{"compound": "CsAuSe3", "space_group": "C2/c", "measured": "volume = 31.67 Å³/atom (diffraction)", "method": "r2SCAN meta-GGA", "V/N [Å³ per atom]": 33.0}
{"compound": "HfTaNi4Si4", "space_group": "Cmmm", "system": "at 20 GPa", "method": "GGA-PBEsol", "near-Fermi-level density of states (DOS, window half-width ≈ 0.2 eV) [states/eV per atom]": 0.528}
{"compound": "B2 MnNi", "space_group": "Pm-3m, No. 221", "system": "+4.5% uniaxial strain parallel to [111]", "method": "MACE-MPA-0 (machine-learned potential)", "remark": "without LO-TO splitting", "maximum zone-center phonon frequency (no LO-TO splitting) [1/cm]": 228}
{"compound": "Cd5ZnSSe5", "space_group": "R3", "system": "-0.5% biaxial strain in the (0001) plane", "method": "PET-OMAD-S (machine-learned potential)", "remark": "without LO-TO splitting", "maximum zone-center phonon frequency (no LO-TO splitting) [1/cm]": 274}
{"compound": "AgInTe2 (silver indium telluride)", "space_group": "I-42d, No. 122", "system": "+2.25% uniaxial strain parallel to [110]", "method": "HSE06 hybrid DFT", "average Poisson strain [%]": -0.729}
{"compound": "Zr2CS MAX phase", "space_group": "P63/mmc", "system": "-3% biaxial strain in the (10-10) plane", "method": "AM05", "near-Fermi-level density of states (DOS, window half-width ≈ 0.2 eV) [states/eV per atom]": 0.180}
{"compound": "Al4InP3As2", "space_group": "Imm2, No. 44", "method": "vdW-DF-cx", "remark": "doubtful: it includes the strain energy of another functional's geometry", "E_f [eV per atom]": -0.46}
{"compound": "TlLi2AsCl6", "space_group": "R-3, No. 148", "method": "HSE06 hybrid DFT", "E_f [eV per atom]": -1.24}
{"compound": "Tl2VF4", "space_group": "I4/mmm, No. 139", "method": "LDA+SOC", "net spin moment [μB per atom]": 0.39}
{"compound": "Mo5Ta", "space_group": "Cmmm, No. 65", "method": "GGA-PBEsol", "remark": "without LO-TO splitting", "maximum zone-center phonon frequency (no LO-TO splitting) [1/cm]": 271}
{"compound": "Hf2Ta2CN3", "space_group": "Pmmm", "method": "PET-MAD-S 1.6 (machine-learned potential)", "VRH shear modulus G [GPa]": 120.0, "Hill-averaged Young's modulus [GPa]": 309.4, "Voigt-Reuss-Hill Poisson ratio ν_VRH": 0.290, "longitudinal sound velocity vl (polycrystalline) [km s⁻¹]": 5.356, "polycrystalline shear wave velocity [km s⁻¹]": 2.915, "Debye characteristic temperature from elastic data [K]": 430.6}
{"compound": "HfCa2S4", "space_group": "I4/mmm, No. 139", "method": "HSE06 hybrid DFT", "calculated band-gap energy [eV]": 1.02}
{"compound": "Rh3Cr", "space_group": "P63/mmc, No. 194", "method": "optB86b-vdW", "near-Fermi-level density of states (DOS, window half-width ≈ 0.2 eV) [states/eV per atom]": 1.053, "spin polarisation near the Fermi level [%]": 33.12, "max. atomic spin moment ms [μ_B]": 1.075}
{"compound": "GaInZnSe3Te", "space_group": "P1, No. 1", "method": "SevenNet-l3i5 (machine-learned potential)", "E_f [eV per atom]": -0.56}
{"compound": "LiBaSi", "space_group": "P63/mmc, No. 194", "method": "r2SCAN meta-GGA", "E_f [eV per atom]": -0.22}
{"compound": "AlAu2Zn", "space_group": "P63/mmc, No. 194", "method": "GGA-PBEsol", "remark": "without LO-TO splitting", "maximum zone-center phonon frequency (no LO-TO splitting) [1/cm]": 297}
{"compound": "Ba2TlRbCl6", "space_group": "R3, No. 146", "method": "DFT-LDA", "V/N [Å³ per atom]": 34.5}
{"compound": "In2SrCl2Br2", "space_group": "C2/m", "method": "DFT-LDA", "electron effective mass [m₀]": 0.56}
{"compound": "Ca2TeCl2", "space_group": "P-3m1", "method": "GGA-PBEsol", "εs": 10.6}
{"compound": "wurtzite magnesium selenide", "system": "+1.5% uniaxial strain parallel to [1-100]", "method": "DFT-LDA", "strain energy Es [meV per atom]": 0.700, "uniaxial stress (+ tensile, − compressive) [GPa]": 0.651}
{"compound": "IrAlLi2O4", "space_group": "P2/m, No. 10", "system": "(100)-plane biaxial strain: +2%, cell clamped out of plane", "method": "GGA-PBEsol", "strain energy Es [meV per atom]": 9.190, "mean biaxial stress (tension positive) [GPa]": 7.966}
{"compound": "MgPbZnSe3", "space_group": "P3m1", "method": "BLYP", "remark": "doubtful: the cell is unstable against strain in DFT", "elastic modulus C11 [GPa]": 51.04, "elastic modulus C12 [GPa]": 27.96, "elastic modulus C13 [GPa]": 22.41, "elastic modulus C33 [GPa]": 61.03, "elastic modulus C44 [GPa]": -8.98}
{"compound": "Bi3Sc6TeSe2", "space_group": "C2/m, No. 12", "method": "r2SCAN+D3(BJ)-ATM+SOC", "V/N [Å³ per atom]": 24.0}
{"compound": "Ga3InN3As", "space_group": "Cm, No. 8", "method": "GGA-PBEsol", "near-Fermi-level density of states (DOS, window half-width ≈ 0.2 eV) [states/eV per atom]": 0.066}
{"compound": "NbH", "space_group": "Cccm", "method": "GGA-PBEsol", "K0 [GPa]": 196}
{"compound": "ZnCs4Sb2", "space_group": "R-3m, No. 166", "method": "PET-OMAD-S (machine-learned potential)", "remark": "without LO-TO splitting", "maximum zone-center phonon frequency (no LO-TO splitting) [1/cm]": 276}
{"compound": "NiPdTe4", "space_group": "P2/m, No. 10", "method": "rVV10", "Debye characteristic temperature from elastic data [K]": 201.8}
{"compound": "Al2Co3W", "space_group": "P4/mmm, No. 123", "method": "HSE06 hybrid DFT", "elastic modulus C33 [GPa]": 424.7, "elastic modulus C44 [GPa]": 189.9, "Voigt-Reuss-Hill Poisson ratio ν_VRH": 0.215, "longitudinal sound velocity vl (polycrystalline) [km s⁻¹]": 6.904, "polycrystalline shear wave velocity [km s⁻¹]": 4.161, "Debye characteristic temperature from elastic data [K]": 606.1}
{"compound": "Sc2MgGeO6", "space_group": "P-3m1, No. 164", "system": "biaxially strained by +1.6% in the (0001) plane", "method": "rigid-ion Morse (force field)", "lowest zone-centre optic mode frequency (negative when imaginary) [1/cm]": -100.2}
{"compound": "Al4HgAs4Se", "space_group": "R3m, No. 160", "method": "GGA-PBEsol", "remark": "without LO-TO splitting", "maximum zone-center phonon frequency (no LO-TO splitting) [1/cm]": 383}
{"compound": "2H-silver aluminum oxide", "system": "biaxially strained by -1.5% in the (11-20) plane", "measured": "unstrained AgAlO2 (3-layer polytype, R-3m): highest zone-centre phonon = 711 cm⁻¹ (powder, Raman)", "method": "GAM", "remark": "without LO-TO splitting", "maximum zone-center phonon frequency (no LO-TO splitting) [1/cm]": 754}
{"compound": "H3BOF4", "space_group": "P-1, No. 2", "method": "PET-OMAD-S+D3(BJ) (machine-learned potential)", "lowest zone-centre optic mode frequency (negative when imaginary) [1/cm]": 53.34}